Calculated properties

According to PBE+D3, cesium hexafluorogermanate (No. 225) has a mean atomic volume of 20.5 Å^3/atom. In experiments on it, the volume is 20.18 Å³/atom (diffraction).
According to CHGNet 0.3.0 (machine-learned potential), Nb2HfSr3O9 (No. 123) has a mean atomic volume of 13.9 Å^3/atom.
According to PET-MAD-S 1.6 (machine-learned potential), ZrPdSi2 (Pmn21) (+2% uniaxial strain along [001]) has a mean atomic volume of 15.8 Å^3/atom.
At the GGA-PBEsol level, VTaTiSi6 (No. 3) shows a mean atomic volume of 13.6 Å^3/atom.
At the PBEsol+D3(BJ) level, AlBN2 (No. 187) shows a mean atomic volume of 11.7 Å^3/atom.
According to PBE+D3(BJ), PtSnS3Se (No. 156) (-0.8% biaxial strain in the (0001) plane) has a mean atomic volume of 21.0 Å^3/atom.
According to GGA-PBE, SrCaTi2O6 (I-42m) has a mean atomic volume of 11.9 Å^3/atom.
According to r²SCAN, orthorhombic zinc tin nitride (No. 33) has a mean atomic volume of 13.5 Å^3/atom.
According to LDA, ordered Al0.75In0.25 (No. 139) (+1% biaxial strain in the (001) plane) (remark: doubtful: the k-mesh, or the interpolation on it, may be too coarse) has a mean atomic volume of 18.2 Å^3/atom.
According to GFN1-xTB (tight binding), MoW3S2Se6 (No. 156) (-1.6% biaxial strain in the (0001) plane) has a mean atomic volume of 18.0 Å^3/atom.
At the SCAN level, MgAl2SnO6 (R32) shows a mean atomic volume of 9.4 Å^3/atom.
At the PET-OMAD-S (machine-learned potential) level, ordered TaSi0.5Ge0.5 (No. 25) shows a mean atomic volume of 16.1 Å^3/atom.
At the GFN1-xTB (tight binding) level, Ga6AsN5 (No. 157) (+1.2% biaxial strain in the (0001) plane) shows a mean atomic volume of 14.6 Å^3/atom.
According to GGA-PBE, SbBP2 (P-4m2) has a mean atomic volume of 18.3 Å^3/atom.
According to PBE+U, Fe4CsO5F (No. 12) has a mean atomic volume of 13.0 Å^3/atom.
According to MACE-MPA-0 (machine-learned potential), ordered GeS0.4Se0.6 (No. 12) has a mean atomic volume of 21.7 Å^3/atom.
At the optB88-vdW level, scrutinyite (lead dioxide) (remark: doubtful: it relaxed to a cell whose proportions differ from the given one's by over 8%) shows a mean atomic volume of 14.0 Å^3/atom. In experiments on it, the volume is 13.49 Å³/atom (diffraction).
According to SevenNet-l3i5 (machine-learned potential), Li6AsO5Cl (No. 216) (+2.25% biaxial strain in the (001) plane) has a mean atomic volume of 12.2 Å^3/atom.
At the GGA-PBEsol level, barium iron niobate (No. 123) (-2% biaxial strain in the (110) plane) (remark: not the ground state) shows a mean atomic volume of 12.8 Å^3/atom.
At the r²SCAN level, scheelite lutetium niobate (No. 88) (at 5 GPa) shows a mean atomic volume of 11.6 Å^3/atom.
According to EAM (force field), AlCuAg2 (No. 123) (at 4 GPa) has a mean atomic volume of 15.3 Å^3/atom.
According to PET-OMat-S (machine-learned potential), K2Ge2Se5 (No. 15) (remark: doubtful: it relaxed to a cell whose proportions differ from the given one's by over 8%) has a mean atomic volume of 35.4 Å^3/atom. Measurements on K2Ge2Se5 (P21/m) find a volume of 32.08 Å³/atom (diffraction).
According to GGA-PBE, ordered AlAs0.25Sb0.75 (No. 160) (+3% biaxial strain in the (0001) plane) has a mean atomic volume of 30.0 Å^3/atom.
According to MACE-MPA-0+D3(BJ) (machine-learned potential), In3GaAs2Bi2 (P-4m2) has a mean atomic volume of 31.7 Å^3/atom.